Simulation summary

ordered ScSe0.25S0.75 [Pm-3m, No. 221], Hf substituting for Sc (next to 6 S), substitution level 1/16 | DFT-r2SCAN | DOS within ~0.4 eV of E_F 0.565 states/eV per atom
AlCo2Ru [Fm-3m, No. 225], (110) slab, t_film = 8.2 Å | DFT (LDA) | DOS within ~0.2 eV of E_F 0.963 states/eV per atom | spin polarization near the Fermi level -14.15 % | largest single-site spin moment (m_max) 1.345 Bohr magnetons
Ga4Al3P3As4 [R3m], neutral As vacancy (site 3 of 4), 42-atom cell | DFT-r2SCAN | M_tot per cell 1 Bohr magnetons | largest single-site spin moment (m_max) 0.109 Bohr magnetons
RuThSi3 [I4mm, No. 107], (100) slab, t_film = 4.2 Å | MS1 | calculated bandgap energy 0.00 eV
Zn3BeSeTe3 [Cm, No. 8] | GLLB-SC | calculated bandgap energy 1.78 eV
Sn2HgS3 [I4/mmm], neutral Hg vacancy, 30-atom cell | r2SCAN+SOC | DOS within ~0.4 eV of E_F 0.232 states/eV per atom
layered perovskite distrontium ruthenate [I4/mmm, No. 139] | HISS+SOC (remark: doubtful) | calculated minimum direct band gap 2.054 eV
Ti3Ni [Pm-3n], Co substituting for Ni, 1 in 8 | DFT (LDA) | DOS within ~0.4 eV of E_F 1.372 states/eV per atom
BeZn3SeS3 [R3m] | DFT-PBEsol | V/N 18.6 Å³/atom
vanadium diselenide [P-6m2, No. 187], two-dimensional structure, 3 monolayers | optB88-vdW (remark: doubtful) | work function φ 5.58 eV [measured: VSe2 (P-3m1): work function 5 eV (film, 1 layer, 300 K, synchrotron photoemission)]
SnGaBa2As [P21/m, No. 11], (100) slab, t_film = 15.0 Å | DFT-r2SCAN | surface formation energy 0.31 J/m²
Cu3Al [P3m1], (11-20) surface, 4.0 Å film | r2SCAN+D4 | work function φ 4.60 eV